DFT results

crystal & space group & system & theory & remark & result & experimental value \\
\hline
NaIO$_{3}$ & Pmn2$_{1}$, #31 & - & MACE-MPA-0 (machine-learned potential) & doubtful: it relaxed to a cell whose proportions differ from the given one's by over 8% & formation energy -1.07 eV atom⁻¹ & NaIO3 (Pnma): formation enthalpy = -481.8 kJ/mol (298.15 K, National Bureau of Standards evaluation of thermochemical measurements) \\
LiTaOsSi & F-43m & - & WC & - & volume per atom 13.8 Å³ per atom & - \\
MnGe$_{4}$ & Im-3m, #229 & - & OFR2 & - & magnetization M 0.59 Bohr magnetons per atom & - \\
TlPbGaH$_{6}$ & P3m1, #156 & - & LDA & - & formation energy 0.23 eV atom⁻¹ & - \\
TiGeP2O & Cc & - & HSE06 & - & theoretical density 3.150 g/cm³; mean nearest-neighbour (NN) spacing 1.984 Å; unit-cell parameter a 10.78 Å; c 5.767 Å; lattice parameter β (conventional cell) 91.05 deg; average distance from the P site to its 3 nearest neighbors 2.368 Å & - \\
Ba2LuSbO6 & Fm-3m & - & r2SCAN & - & wavenumber of the lowest-lying optical phonon at the Brillouin zone centre (negative if imaginary) 71.25 cm^-1; mean electronic dielectric constant ε$_{∞}$ 4.025; orientationally averaged refractive index in the long-wavelength limit 2.006; n$_{e}$ − n$_{o}$ 0.000 & - \\
HfZr$_{4}$TiSn$_{2}$ & C2/m, #12 & - & PET-OMat-S (machine-learned potential) & - & arithmetic mean of the Voigt and Reuss shear moduli 29.02 GPa; VRH Young's modulus 79.27 GPa; highest phonon frequency at q = 0 for the cell used in the calculation 198.8 cm^-1; energy of mixing ΔE$_{mix}$ (reference states: Zr$_{5}$TiSn$_{2}$ and Hf$_{5}$TiSn$_{2}$, both in space group I4/mmm) 1.531 meV per atom; Poisson's ratio ν$_{H}$ in the Hill approximation 0.366; isotropic aggregate V$_{P}$ 4.152 km s⁻¹ & - \\
Al$_{2}$In$_{2}$N$_{2}$PAs & Pmm2, #25 & - & MACE-MPA-0 (machine-learned potential) & doubtful: it relaxed to a cell whose proportions differ from the given one's by over 8% & volume per atom 17.6 Å³ per atom & - \\
Cd$_{2}$Hg$_{3}$STe$_{4}$ & Cm, #8 & uniaxial strain ε = -2.4% along [010] & N12 & - & volume per atom 32.7 Å³ per atom & - \\
Rb$_{4}$ClBr$_{3}$ & Pm-3m, #221 & ε = +2.4% along [110], all other strain components zero & PET-MAD-S 1.6+D3(BJ) (machine-learned potential) & - & wavenumber of the lowest-lying optical phonon at the Brillouin zone centre (negative if imaginary) 33.23 cm^-1 & - \\
cubic MgZrF$_{6}$ & - & - & r2SCAN & - & volume per atom 15.8 Å³ per atom & - \\
V$_{2}$Ni & Fmmm, #69 & - & r2SCAN-L & - & volume per atom 12.3 Å³ per atom & - \\
Cu$_{4}$Zr$_{2}$Se$_{3}$S$_{3}$ & Cm, #8 & -4.5% biaxial strain parallel to (001) & PBEsol & without LO-TO splitting & highest optical phonon frequency at Γ 354 cm^-1 & - \\
Sc$_{3}$Zn$_{2}$Ga & P-3m1, #164 & (0001) biaxial strain, ε$_{∥}$ = +1.6%, ε$_{⊥}$ = 0 & PBEsol & - & wavenumber of the lowest-lying optical phonon at the Brillouin zone centre (negative if imaginary) 99.11 cm^-1 & - \\
ScInAuAl & Pmmm, #47 & - & r2SCAN & - & wavenumber of the lowest-lying optical phonon at the Brillouin zone centre (negative if imaginary) 55.25 cm^-1 & - \\
MgZn$_{4}$O$_{5}$ & I4/mmm, #139 & - & rigid-ion Morse (force field) & - & volume per atom 9.1 Å³ per atom & - \\
TaRu$_{3}$Co$_{2}$ & P-6m2, #187 & - & PBEsol & - & wavenumber of the lowest-lying optical phonon at the Brillouin zone centre (negative if imaginary) 50.05 cm^-1 & - \\
Tl2HgSiSe4 & I-42m & at 1 GPa & MACE-MPA-0 (machine-learned potential) & - & volume per atom 28.2 Å³ per atom & - \\
CsCuAlF$_{6}$ & C2, #5 & in the CsAgAlF$_{6}$ lattice & HSE06 & - & theoretical band gap E$_{g}$ 4.74 eV & - \\
Ag$_{5}$Sn & R32, #155 & - & AM05 & - & formation energy -0.04 eV atom⁻¹ & - \\
NbMoAs$_{2}$ & Imm2, #44 & - & PBEsol & - & wavenumber of the lowest-lying optical phonon at the Brillouin zone centre (negative if imaginary) 140.8 cm^-1; λ 0.303; average distance an electron travels between collisions at 300 K 7.690 nm & - \\
CaV$_{2}$O$_{6}$ & C2/m, #12 & ε = +1% along [001], all other strain components zero & LDA & - & theoretical band gap E$_{g}$ 2.73 eV & - \\
Nb$_{5}$In & P4/mmm, #123 & +3.6% biaxial strain parallel to (001) & HSE06 & without LO-TO splitting & highest optical phonon frequency at Γ 227 cm^-1 & - \\
MgHgS$_{2}$ & R-3m, #166 & - & PBEsol & - & wavenumber of the lowest-lying optical phonon at the Brillouin zone centre (negative if imaginary) 81.24 cm^-1; mean electronic dielectric constant ε$_{∞}$ 6.051; orientationally averaged refractive index in the long-wavelength limit 2.460 & - \\
MnCd$_{3}$Se$_{4}$ & P-42m, #111 & - & PBEsol & doubtful & directionally averaged hole effective mass (harmonic mean) 0.318 m_0 & - \\
NiAs-type AlAs & - & -1.2% biaxial strain parallel to (0001) & r2SCAN & - & theoretical band gap E$_{g}$ 0.00 eV & unstrained AlAs (cubic, F-43m): band gap = 2.16 eV (indirect) \\
orthorhombic GeSe & - & uniaxial strain ε = -0.5% along [010] & rVV10 & without LO-TO splitting & highest optical phonon frequency at Γ 210 cm^-1 & unstrained GeSe (gamma, hexagonal layered, P63mc): highest zone-centre phonon = 269 cm⁻¹ (Raman spectroscopy) \\
In3AlAs2P2 & P3m1 & - & r2SCAN & - & formation energy -0.43 eV atom⁻¹ & - \\
MgCdSi$_{2}$P$_{4}$ & I-4, #82 & - & r2SCAN & - & directionally averaged hole effective mass (harmonic mean) 0.368 m_0 & - \\
LiCaCl$_{3}$ & R3c, #161 & - & r2SCAN & - & mean electronic dielectric constant ε$_{∞}$ 2.733; orientationally averaged refractive index in the long-wavelength limit 1.653; n$_{e}$ − n$_{o}$ -0.004 & - \\
Sr$_{2}$AlAu & Amm2, #38 & - & PET-OMat-S (machine-learned potential) & - & B$_{0}$ 32 GPa & - \\
Mg$_{2}$Sc$_{4}$Pd$_{3}$Zn$_{3}$ & Imm2, #44 & - & r2SCAN & - & theoretical density 5.852 g/cm³; mean nearest-neighbour (NN) spacing 2.791 Å; unit-cell parameter a 4.632 Å; unit-cell parameter b 13.90 Å; c 6.556 Å; mean interatomic distance between scandium and its 8 nearest neighbouring atoms 2.830 Å & - \\